First-principles data

Rb₂AgBiBr₆ [Fm3̄m, cubic], -2% uniaxial strain parallel to [111]; HSE06@PBE; calculated minimum direct band gap: 3.202 eV
BiCN₂F [Cmcm, orthorhombic]; GGA-PBEsol; calculated minimum direct band gap: 1.497 eV
C₁₀H₂₄As₂O₄ [C2/m, monoclinic]; HSE06+D3(BJ); calculated minimum direct band gap: 4.885 eV
SrO [P6₃/mmc, hexagonal], +2% isotropic strain within the (112̄0) plane; HSE; calculated minimum direct band gap: 4.404 eV; median optical excitation energy: 10.27 eV; E(ε) − E(0): 7.789 meV atom⁻¹; mean in-plane normal stress in the tension-positive convention: 3.772 GPa; vs observed: unstrained SrO (NaCl type, Fm-3m): smallest direct gap = 5.79 eV (single crystal, 2 K, direct gap at X point)
Bi₃SbSe₂Te₄ [Pm, monoclinic], -1% isotropic strain within the (010) plane; PBEsol+D3(BJ) (remark: doubtful: the gap is so narrow that the bands may be crossed or inverted); calculated minimum direct band gap: 0.115 eV
CuHg₂GaTe₄ [I4̄, tetragonal]; HSE; calculated minimum direct band gap: 0.564 eV
CO₂ [P4₂/mnm, tetragonal], at a pressure of 3 GPa; MVS; calculated minimum direct band gap: 8.479 eV
coesite (SiO₂); HSE; calculated minimum direct band gap: 7.820 eV; median optical excitation energy: 15.59 eV; vs observed: SiO2 (P42/mnm): optical gap = 8.75 eV (single crystal, 290 K, optical absorption threshold)
Ca₄Bi₄O₈IBr₃ [Cm, monoclinic], (010) in-plane biaxial strain of -1.5%, no out-of-plane cell relaxation; HSE; calculated minimum direct band gap: 4.371 eV
Mg2Al2ZnS6 [C2/m]; r²SCAN; calculated minimum direct band gap: 2.374 eV
CsInMo₂O₈ [P3̄m1, trigonal], +2.4% uniaxial strain parallel to [112̄0]; HSE; calculated minimum direct band gap: 5.786 eV; E(ε) − E(0): 2.056 meV atom⁻¹; applied uniaxial stress (σ > 0 for tension): 1.443 GPa
Zn₃Cd₅Se₄Te₄ [Cm, monoclinic]; HSE12; calculated minimum direct band gap: 1.346 eV; median optical excitation energy: 5.730 eV